Calculated properties

1. CeLuPaO6 (space group No. 164): r²SCAN+U shear elastic modulus 67 GPa, Young's modulus (Y) 178 GPa
2. Ti4Al2CN (space group No. 164): r²SCAN shear elastic modulus 122 GPa, Young's modulus (Y) 290 GPa; vs lab value: Ti2AlC0.5N0.5 (alloy, MAX phase, hexagonal, P63/mmc): shear modulus 123 GPa; Ti2AlC0.5N0.5 (alloy, P63/mmc): Young's modulus 290 GPa (300 K, resonant ultrasound spectroscopy)
3. PrSiB3 (space group No. 119): PBE shear elastic modulus 84 GPa, Young's modulus (Y) 209 GPa
4. K2FeCuSb2 (space group No. 115): r²SCAN shear elastic modulus 16 GPa, Young's modulus (Y) 41 GPa
5. LaPdSb (space group No. 216): r²SCAN+rVV10 shear elastic modulus 36 GPa, Young's modulus (Y) 96 GPa
6. K9Mg8Sb7O30 (space group Cm): r²SCAN+rVV10 shear elastic modulus 33 GPa, Young's modulus (Y) 87 GPa
7. niggliite (PtSn): PBE shear elastic modulus 42.2 GPa, Young's modulus (Y) 114 GPa
8. Ba3PBr3 (space group No. 65): r²SCAN shear elastic modulus 12 GPa, Young's modulus (Y) 32 GPa